Simulation summary

Li2AgBi (F-43m, cubic), compare: mixture
functional: DFT-PBE
volume in PBE: 20.03 Å³ per atom
formation energy in PBE: -0.366 eV per atom
measured: volume = 19.10 Å³/atom (diffraction)

Ru8B7P (Amm2, orthorhombic), compare: mixture
functional: DFT-PBE
volume in PBE: 10.61 Å³ per atom
formation energy in PBE: -0.328 eV per atom